Simulation summary

O3U (P212121); SOGGA11-X; computed lowest direct band-gap energy E_dir: 6.225 eV; vs measured: O3U (P21): band gap = 2.17 eV (experimental value quoted from Idriss)
N6Sr (P21/m), under uniaxial strain of +1.5% in the [100] direction, other dimensions fixed; r2SCAN meta-GGA; median energy of optical transitions: 6.165 eV; strain-induced change in total energy: 0.518 meV per atom; uniaxial tensile stress (negative in compression): 1.240 GPa
Li2SnTe3 (Imm2); GGA-PBEsol; electron band mass: 0.25 m_0
FeMn3Pt4 (P4/mmm); HSE06 hybrid DFT (remark: not the ground state; doubtful: it includes the strain energy of another functional's geometry); E_form: -0.67 eV/atom
B2Ba2CaSe6 (C2/m); GGA-PBEsol; volume: 26.6 Å³ per atom
Al4Co5Ge (P4/mmm); MS-B86bl; computed E_gap: 0.00 eV
CdPt5 (Cmmm); rVV10; DOS near EF (about ±0.2 eV): 0.951 states/eV per atom
Ge4S2SeTe (R3m); PET-OMat-S (machine-learned potential) (remark: without LO-TO splitting); highest-frequency Γ mode without LO–TO splitting: 251 cm^-1
Ge3Se5Sn3Te (P4mm); SOGGA11; volume: 24.0 Å³ per atom
C4H5BrClN3 (P-1), under an applied pressure of 0.5 GPa; DFT-LDA; electron band mass: 3.72 m_0
Sn2FeTe2F2 (P-4m2); GGA-PBEsol; volume: 21.3 Å³ per atom
CoGe2Ni3 (P3m1); PET-OMat-S (machine-learned potential); C44: 37.54 GPa; VRH Poisson's ratio: 0.378; vL (polycrystal): 5.221 km/s; shear sound speed (polycrystalline): 2.312 km/s; θD from the mean sound velocity: 341.4 K
CrRh4 (I4/m); GGA-PBEsol; magnetization M: 0.26 Bohr magnetons per atom
Pt7Zr (Fm-3m), +3% uniaxial strain parallel to [111]; GFN1-xTB (tight binding); volume: 18.2 Å³ per atom
Ge4S3SnTe2 (R3m); GGA-PBEsol (remark: doubtful: the gap is so narrow that the bands may be inverted); orientationally averaged effective hole mass (harmonic average): 0.197 m_0
Hf2LaMg3 (P4/mmm); revTPSS (remark: doubtful: it includes the strain energy of another functional's geometry); E_form: 0.16 eV/atom
LaRuGe2 (P21/m); MACE-MPA-0 (machine-learned potential); E_form: -0.69 eV/atom
HfRh4SiZn2 (P4/mmm); HSEsol+SOC; DOS near EF (about ±0.2 eV): 0.155 states/eV per atom
Ca2GeSe4 (Cmmm); GGA-PBEsol; volume: 27.1 Å³ per atom
Ni5Co2Sn (I4/mmm); MACE-MPA-0 (machine-learned potential); K0: 183 GPa
C7Ge8Pb (P3m1); r2SCAN+rVV10 (remark: doubtful: the cells may differ in a second way, such as a distortion that only some of them made, so their differences needn't come from the stated change); volume: 14.4 Å³ per atom
BeZn2SeTe2 (Imm2); r2SCAN meta-GGA; volume: 24.5 Å³ per atom
TaW3Se8 (Pmm2); r2SCAN meta-GGA; DOS near EF (about ±0.4 eV): 0.253 states/eV per atom
C5H4O3 (P21/c), under an applied pressure of 6 GPa; HSE06+D3; computed E_gap: 4.28 eV